Computed values

Calculations on Bi2O2Se (#139) with r²SCAN yield a formation enthalpy of -1.1 eV atom⁻¹. In the lab, Bi2O2Se (I4/mmm) shows a formation enthalpy of -437.7 kJ/mol (298 K, temperature dependence of measured decomposition pressure).

Calculations on WSn2S2Se4 (#156) with GGA-PBEsol (remark: doubtful: it includes the strain energy of another functional's geometry) yield a formation enthalpy of -0.2 eV atom⁻¹.

With TM, we obtain for TiSi2C3 (#156) a formation enthalpy of -0.2 eV atom⁻¹.

With HSE, we obtain for TaNbCu3Ru3 (#99) a formation enthalpy of -0.1 eV atom⁻¹.

With GGA-PBEsol, we obtain for AgInTe2 (#115) a formation enthalpy of -0.2 eV atom⁻¹. When AgInTe2 (I-42d) is measured, the formation enthalpy is -115.1 kJ/mol, or -0.2982 eV/atom (powder, 298 K, solid-state EMF at 420-489 K).

Calculations on ordered Sr1.5Ca1.5Ag2Zn (#12) with r²SCAN yield a formation enthalpy of -0.2 eV atom⁻¹.

With DFT-LDA, we obtain for Ti2AuNi3Al2 (#115) a formation enthalpy of -0.6 eV atom⁻¹.

Calculations on ordered Cs0.8Li0.2I (#166) with r²SCAN yield a formation enthalpy of -1.8 eV atom⁻¹.

With r²SCAN, we obtain for SrCuP (#216) a formation enthalpy of -0.5 eV atom⁻¹.

With r²SCAN, we obtain for Ti3NbRu4 (#47) a formation enthalpy of -0.7 eV atom⁻¹.

With PET-MAD-S 1.6 (machine-learned potential), we obtain for Pb3GeS4 (#166) a formation enthalpy of -0.6 eV atom⁻¹.

With rVV10, we obtain for ordered Sn2Se2.5S0.5 (#10) a formation enthalpy of -0.4 eV atom⁻¹.